DFT results

In experiments on BaZnAsF (P4/nmm), the Debye temperature is 292 K (polycrystal, calorimetric, T^3 term of the low-temperature specific heat).
Task: estimate the PET-MAD-S 1.6+D3(BJ) (machine-learned potential) result for BaZnAsF (space group P4/nmm).
Answer: c44 37.11 GPa, Hill-averaged Poisson ratio 0.255, vL (polycrystal) 4.034 km/s, speed of sound (shear waves, polycrystal) 2.313 km/s and Debye temperature ΘD from the average sound velocity 277.0 K

Q: What does PET-OMAD-S (machine-learned potential) give for Ti3Mo5CN7 (space group Cm) (remark: without LO-TO splitting)?
A: The highest-frequency Γ mode without LO–TO splitting is 715 cm-1.

Q: What does PBE+D3(BJ) give for Hf4S5Te3 (space group Pm)?
A: The formation energy per atom is -1.35 eV atom⁻¹.

Task: estimate the PET-OMat-S (machine-learned potential) result for ordered Ge1.5Si1.5N4 (space group P-6) ((11-20) plane strained biaxially by +0.8%).
Answer: volume per atom 11.7 Å³/atom